alpha-Ga5Fe6, (11-2) surface plane | r2SCAN | surface energy: 1.68 J/m2
orthorhombic zirconium pentatelluride in Cmcm, #63 | r²SCAN, from the Fermi surface | mean plasma frequency: 0.74 eV
tetragonal CoSmSrO4 in I4mm, #107 | r²SCAN+U | bulk modulus: 170 GPa
rhombohedral Ni3Se8 in R-3, #148 | r2SCAN | energy of formation: -0.23 eV/atom
Ta4AlC3 in P63/mmc, (10-12) surface | r2SCAN | work function: 3.80 eV
Bi2(SeO3)2(SeO4) in C2/c | r²SCANh | volume: 15.0 Å³/atom; vs expt.: volume 14.59 Å³/atom (173 K, diffraction)
CdSiN2 in Pna21 | r2SCAN | volume: 11.8 Å³/atom
chalcopyrite magnesium silicon arsenide in I-42d, #122, temperature: 300, mass of: Si, mass: 116.2 | Boltzmann equation in the hybrid HSE06, with Si's mass set to 116.2 | mean lattice thermal conductivity at 300 K by the Boltzmann equation in HSE06, with one element's mass changed: 14.55 W/(m K) | lattice thermal conductivity in its best direction at 300 K by the Boltzmann equation in HSE06, with one element's mass changed: 15.47 W/(m K) | lattice thermal conductivity in its worst direction at 300 K by the Boltzmann equation in HSE06, with one element's mass changed: 14.09 W/(m K) | ratio of the best direction's lattice thermal conductivity to the worst's at 300 K by the Boltzmann equation in HSE06, with one element's mass changed: 1.10 | mean lattice thermal conductivity with one isotope of each element at 300 K by the Boltzmann equation in HSE06, with one element's mass changed: 14.76 W/(m K) | mean width of the phonons, as a share of their frequency, at 300 K by the Boltzmann equation in HSE06, with one element's mass changed: 0.62 %
TiPt2Cu in I4/mmm | r2SCAN | shear modulus: 95 GPa | Young's modulus: 249 GPa
orthorhombic CoTa4C2 in Cmcm, #63 | r2SCAN | volume: 13.2 Å³/atom
cubic PdSb3 in Im-3, #204 | Eliashberg theory (on r²SCAN's linear response, with PBEsol's spin-orbit correction) | Sommerfeld coefficient γ in r2SCAN, with any correction for spin-orbit coupling: 8.39 mJ/(mol K²) | superconducting temperature by anisotropic Eliashberg theory in r2SCAN, with any correction for spin-orbit coupling: 1.8 K | electron-phonon coupling λ: 0.58 | superconducting temperature by isotropic Eliashberg theory: 1.5 K | spread of the superconducting gap over the Fermi surface in r2SCAN, with any correction for spin-orbit coupling: 48 % | London penetration depth without defects: 72 nm
defect chalcopyrite ZnGa2Te4 in I-4 | Boltzmann equation in the hybrid HSE06 | ratio of the best direction's lattice thermal conductivity to the worst's at 300 K by the Boltzmann equation in HSE06: 1.23 | lattice thermal conductivity in its worst direction at 300 K by the Boltzmann equation in HSE06: 4.88 W/(m K) | mean width of the phonons, as a share of their frequency, in HSE06 at 300 K: 0.8 % | mean lattice thermal conductivity at 300 K by the Boltzmann equation in HSE06: 5.25 W/(m K)
tetragonal Sn4TiO10 in P42/mnm, #136, temperature: 300 | r2SCAN | lattice thermal conductivity along c at 300 K by the Boltzmann equation in r2SCAN: 21.64 W/(m K)
monoclinic GePN3 in Cc, #9 | HSE06 | calculated least direct gap: 5.31 eV
orthorhombic NiTi4C2 in Cmcm, #63 | r²SCAN, from the optical spectrum | plasma energy of the free electrons: 3.15 eV
tetragonal Al4Co5Mn in P4/mmm, #123 | r2SCAN | energy of formation: -0.45 eV/atom